Calculated properties

| Compound | Symmetry | Case | experiment | Method | Remark | Result |
|---|---|---|---|---|---|---|
| monoclinic Cr2 Hf1 N4 Ti1 | P2/m | - | - | WC | - | D(E) averaged from about 0.2 eV below to about 0.2 eV above EF 0.258 states/eV per atom; spin polarization near EF -68.57 %; maximum spin magnetic moment on a single atom 2.178 μB |
| Se1 Te1 Zr1 | - | sheet, +1.6% uniaxial strain in its plane, at right angles to a shortest lattice vector | - | PBE+SOC | - | D(E) averaged from about 0.2 eV below to about 0.2 eV above EF 0.247 states/eV per atom |
| hexagonal Ag1 Co6 Ni1 | P-6m2 | - | - | LDA | - | D(E) averaged from about 0.2 eV below to about 0.2 eV above EF 0.877 states/eV per atom; spin polarization near EF -65.10 %; maximum spin magnetic moment on a single atom 1.691 μB |
| hexagonal Bi1 C2 Ga1 Ti4 | P-6m2 | +1.5% uniaxial strain along [0001] | - | PBE | - | D(E) averaged from about 0.2 eV below to about 0.2 eV above EF 0.491 states/eV per atom; E(ε) − E(0) 2.088 meV/atom; uniaxial stress (tension positive) 2.821 GPa |
| hexagonal N2 Nb1 Ta1 | P-6m2 | +4.5% uniaxial strain along [11-20] | - | LDA | - | D(E) averaged from about 0.2 eV below to about 0.2 eV above EF 0.078 states/eV per atom |
| TaWS4 | P-6m2 | +1.5% biaxial strain in the (0001) plane | - | rev-vdW-DF2 | - | D(E) averaged from about 0.2 eV below to about 0.2 eV above EF 0.423 states/eV per atom; E(ε) − E(0) 6.835 meV/atom; average in-plane stress (tensile positive) 3.881 GPa |
| CoGe2 | I4/mmm | - | - | RPBE | - | D(E) averaged from about 0.2 eV below to about 0.2 eV above EF 0.641 states/eV per atom; Fermi velocity averaged over the Fermi surface 4.606 10⁵ m/s; ΔE (vs. Cmce phase) 316.4 meV/atom |
| Ni | Fm-3m | - | ordered moment = 0.6 μB (for Ni, reduced to saturation at 0 K) | r²SCAN | - | D(E) averaged from about 0.2 eV below to about 0.2 eV above EF 1.321 states/eV per atom; Fermi velocity averaged over the Fermi surface 3.338 10⁵ m/s; spin polarization near EF -77.91 %; maximum spin magnetic moment on a single atom 0.738 μB |
| monoclinic Ni1 Ru3 Si4 | Pm | -2.4% biaxial strain in the (100) plane | - | LDA | - | D(E) averaged from about 0.2 eV below to about 0.2 eV above EF 0.383 states/eV per atom |
| tetragonal Cu2 In5 | I4/mmm | at 8 GPa | - | PBE | - | D(E) averaged from about 0.2 eV below to about 0.2 eV above EF 0.407 states/eV per atom |
| tetragonal Pt1 Sb2 | I4/mmm | - | - | PBE+D3(BJ) | - | D(E) averaged from about 0.2 eV below to about 0.2 eV above EF 0.436 states/eV per atom; Fermi velocity averaged over the Fermi surface 7.488 10⁵ m/s |
| orthorhombic Ni1 Sb2 | Pnnm | - | - | SCAN | - | D(E) averaged from about 0.2 eV below to about 0.2 eV above EF 0.407 states/eV per atom |
| orthorhombic Ge4 Ti1 V1 | F222 | +1% uniaxial strain along [010] | - | PBEsol | - | D(E) averaged from about 0.2 eV below to about 0.2 eV above EF 0.453 states/eV per atom; E(ε) − E(0) 1.063 meV/atom; uniaxial stress (tension positive) 2.415 GPa |
| IrPtSi2 | Pmn21 | - | - | r²SCAN | - | D(E) averaged from about 0.2 eV below to about 0.2 eV above EF 0.120 states/eV per atom |
| fluorite-type PtAl2 | Fm-3m | - | - | r²SCAN | - | D(E) averaged from about 0.2 eV below to about 0.2 eV above EF 0.374 states/eV per atom; Fermi velocity averaged over the Fermi surface 10.39 10⁵ m/s; Hill-averaged shear modulus GH 44.80 GPa; E_VRH 121.7 GPa; elastic modulus C11 192.8 GPa; elastic modulus C12 118.4 GPa |
| orthorhombic Ge1 Mo1 Si1 Zr1 | Pmmm | at 12 GPa | - | PBEsol | - | D(E) averaged from about 0.2 eV below to about 0.2 eV above EF 0.521 states/eV per atom; Fermi velocity averaged over the Fermi surface 5.719 10⁵ m/s |
| FeB-type ZrSi | - | +1.5% biaxial strain in the (001) plane | - | PBEsol | - | D(E) averaged from about 0.2 eV below to about 0.2 eV above EF 0.261 states/eV per atom; E(ε) − E(0) 7.513 meV/atom; average in-plane stress (tensile positive) 4.522 GPa |
| high-temperature hexagonal CsCuCl₃ | - | - | CsCuCl3 (hexagonal, P6122): ordered moment = 0.58 μB (for Cu, 4.2 K) | r2SCAN+rVV10 | - | D(E) averaged from about 0.2 eV below to about 0.2 eV above EF 0.749 states/eV per atom; spin polarization near EF -100 %; maximum spin magnetic moment on a single atom 0.567 μB |
| SbPS4 | P3m1 | - | - | PBE+D3(BJ) | - | D(E) averaged from about 0.2 eV below to about 0.2 eV above EF 0.500 states/eV per atom |
| orthorhombic Al1 Mo1 | Cmmm | on the lattice of TiMo | - | PBE | doubtful | D(E) averaged from about 0.2 eV below to about 0.2 eV above EF 0.672 states/eV per atom |
| L10 NiFe | P4/mmm | - | NiFe (alloy, Fm-3m): ordered moment = 2.6 μB (for Fe, neutron diffuse scattering) | r²SCAN | - | D(E) averaged from about 0.2 eV below to about 0.2 eV above EF 0.619 states/eV per atom; Fermi velocity averaged over the Fermi surface 4.952 10⁵ m/s; spin polarization near EF -52.18 %; maximum spin magnetic moment on a single atom 2.936 μB |
| cubic Ge1 Pb1 | F-43m | - | - | WC | - | D(E) averaged from about 0.2 eV below to about 0.2 eV above EF 0.176 states/eV per atom; Fermi velocity averaged over the Fermi surface 8.396 10⁵ m/s |
| monoclinic Al3 Cu3 Ni2 | C2/m | +3% biaxial strain in the (010) plane, other dimensions held | - | r²SCAN | - | D(E) averaged from about 0.2 eV below to about 0.2 eV above EF 0.340 states/eV per atom |
| full-Heusler MnRh₂Ge | - | - | - | RPBE | - | D(E) averaged from about 0.2 eV below to about 0.2 eV above EF 0.490 states/eV per atom; Fermi velocity averaged over the Fermi surface 3.949 10⁵ m/s; spin polarization near EF 13.05 %; maximum spin magnetic moment on a single atom 3.678 μB |